DFT results

Compound	Symmetry	System	Functional	Remark	Result	lab value
Zr4InN3	P63/mmc	-	TM	-	density of states within about 0.4 eV of the Fermi level 0.286 states/eV per atom	-
SrBi2O6	P-31m	Ge substituting for Bi, 1 in 6	HSE06 hybrid DFT	doubtful: it includes the strain energy of another functional's geometry	substitution energy -0.56 eV	-
L12 TaRh$_{3}$	Pm$\bar{3}$m	-	rMS-RPBEl	-	density of states within about 0.4 eV of the Fermi level 0.544 states/eV per atom	-
YNiAl$_{3}$	Pnma	-	DFT-LDA	doubtful: it includes the strain energy of another functional's geometry	energy of formation -0.63 eV/atom	formation enthalpy = -299 kJ/mol, or -0.6198 eV/atom (high-temperature direct synthesis calorimetry)
SnHgS$_{2}$	P$\bar{1}$	-	DFT (PBEsol)	-	elastic Debye temperature 185.9 K	-
BaLaNiRuO$_{6}$	I$\bar{4}$	ruthenium-site gallium (Ga$_{Ru}$), 1 in 4	r2SCAN meta-GGA	-	theoretical widest gap near the Fermi level 0.269 eV; theoretical gap between filled and empty levels 0.000 eV	-
CmPd$_{3}$	Pm$\bar{3}$m	neutral Cm-site palladium (Pd$_{Cm}$), 32-atom cell, Cm-rich	r2SCAN meta-GGA	-	defect formation energy 5.24 eV	-
Cs$_{2}$Rb$_{2}$Cd$_{4}$Sb$_{3}$As	I4mm	-	MACE-MPA-0 (machine-learned potential)	-	transverse speed of sound in a polycrystal 1.351 km/s; elastic Debye temperature 135.3 K	-
Ca$_{2}$PtLi	Cm	-	HSE06 hybrid DFT	-	theoretical band gap 0.00 eV	-
Rb$_{2}$Mg$_{2}$BiAs	Imma	-	PET-OMat-S (machine-learned potential)	-	energy of formation -0.53 eV/atom	-
MgCd$_{2}$Se$_{2}$Te	P3m1	neutral tellurium self-interstitial (Te$_{i}$), 24-atom cell	r2SCAN meta-GGA	-	theoretical widest gap near the Fermi level 1.353 eV; theoretical gap between filled and empty levels 1.353 eV	-
CaMgAl4	F-43m	neutral Mg-on-Al antisite, 48-atom cell	DFT (PBEsol)	-	density of states within about 0.4 eV of the Fermi level 0.522 states/eV per atom	-
Ti$_{2}$CoCu	Fm$\bar{3}$m	copper-site nickel (Ni$_{Cu}$), 1 in 8	r2SCAN meta-GGA	-	density of states within about 0.4 eV of the Fermi level 1.099 states/eV per atom	-
LaRhSn (10$\bar{1}$0) surface	P$\bar{6}$2m	19.3 Å film	r2SCAN meta-GGA	-	surface energy 1.10 J/m2	-
Au$_{3}$Zn (11$\bar{2}$0) surface	P$\bar{6}$m2	5.8 Å film	HSE06 hybrid DFT	-	work function 4.67 eV	-
Au$_{3}$Cu (11$\bar{2}$0) surface	R$\bar{3}$m	8.5 Å film	BEEF-vdW	-	density of states within about 0.2 eV of the Fermi level 0.320 states/eV per atom	-
K2P3	Fddd	Sr substituting for K (8-fold site), 1 in 16	r2SCAN meta-GGA	doubtful	net spin moment of the cell 0.331 μB; largest spin moment on one atom 0.019 μB	-
TaPd$_{2}$	Immm	tantalum-site hafnium (Hf$_{Ta}$), 1 in 9	r²SCAN+SOC	-	density of states within about 0.4 eV of the Fermi level 0.550 states/eV per atom	-
Na$_{3}$ScF$_{6}$	P2$_{1}$/c	fluorine-site selenium (Se$_{F}$) (site 1 of 3), 1 in 24	r²SCAN+rVV10	-	substitution energy 6.46 eV	-
TaO$_{2}$I	Cmcm	two-dimensional crystal, 1 layer	TASK	-	theoretical band gap 1.39 eV	-
MgHg$_{3}$Se$_{2}$Te$_{2}$	Pmm2	neutral tellurium on the mercury site (Te$_{Hg}$) (next to 4 Se), 32-atom cell	HISS	-	theoretical widest gap near the Fermi level 1.071 eV; theoretical gap between filled and empty levels 1.071 eV	-
Sc$_{5}$SiS$_{4}$ (110) surface	I4/m	17.5 Å film	HSE12s	doubtful: it includes the strain energy of another functional's geometry	surface energy 0.86 J/m2	-
YSc6N7	Immm	O substituting for N (site 4 of 4), 1 in 14	DFT (PBEsol)	-	substitution energy -3.18 eV	-
CuPt-ordered Ga$_{2}$PAs (11$\bar{2}$0) surface	R3m	3.9 Å film	r2SCAN meta-GGA	-	surface energy 0.62 J/m2	-
Pb$_{4}$CdTe$_{5}$ (100) surface	C2/m	7.7 Å film	HISS	doubtful: it includes the strain energy of another functional's geometry	surface energy 0.38 J/m2	-
ScAlN$_{2}$	P2/m	neutral missing aluminum atom (v$_{Al}$) (site 1 of 2), 48-atom cell, from the pure elements	HSE06 hybrid DFT	doubtful: it includes the strain energy of another functional's geometry	defect formation energy 9.24 eV	-
FeIr$_{7}$	I4/mmm	iron-site platinum (Pt$_{Fe}$), 1 in 4	r2SCAN meta-GGA	-	density of states within about 0.4 eV of the Fermi level 0.844 states/eV per atom; spin polarisation near the Fermi level 1.64 %; largest spin moment on one atom 3.317 μB	-
Ta$_{4}$GaB (101) surface	P4/mcc	9.6 Å film	SOGGA	-	density of states within about 0.2 eV of the Fermi level 0.716 states/eV per atom	-
IrPd$_{2}$Sn$_{4}$	-	film with its surfaces parallel to the (10$\bar{1}$1) planes, about 11 Å thick (on the ordered crystal's own axes), with Ge for the outermost Sn	r2SCAN meta-GGA	-	density of states within about 0.2 eV of the Fermi level 0.394 states/eV per atom	-
GeS	-	neutral missing sulfur atom (v$_{S}$) in a sheet, 32-atom cell	HISS	doubtful	ionization energy 6.36 eV	-
In$_{2}$Ga$_{5}$P$_{2}$As$_{5}$	P1	indium-site aluminum (Al$_{In}$) (next to 4 As), 1 in 4	r2SCAN meta-GGA	-	lattice constant a 4.029 Å; lattice constant b 6.980 Å; lattice constant c 12.10 Å; mean distance from the doped site to its 4 nearest neighbours 2.460 Å; change in volume per atom -1.567 %	-
La$_{2}$PtAl (11$\bar{2}$0) surface	R3m	9.1 Å film	HSE06 hybrid DFT	doubtful: it includes the strain energy of another functional's geometry	surface energy 1.08 J/m2	-